DFT results

PBEsol gives CuAgRhRu (No. 216) (remark: without LO-TO splitting) a highest zone-center phonon of 240 cm-1.

PBEsol predicts that B3N2P (No. 119) has a lowest optical phonon at the zone centre (negative if imaginary) of 349.9 cm⁻¹, a mean electronic relative permittivity of 7.953 and a long-wavelength refractive index (mean over directions) of 2.820.

non-SCC DFTB (tight binding) predicts that stishovite (SiO2) (No. 136) ([110] axis strained uniaxially by -1%) has a volume of 7.4 Å³/atom. In experiments on unstrained SiO2 (P42/mnm), the volume is 7.79 Å³/atom (diffraction).

LDA gives FeNbAs (No. 216) an electron effective mass of 0.28 m_e.